How well do first-principles methods describe DyHg2 (P6/mmm)?

Volume
- calculated, DFT-r2SCAN: 23.57 Å³/atom
- expt.: 23.27 Å³/atom (diffraction)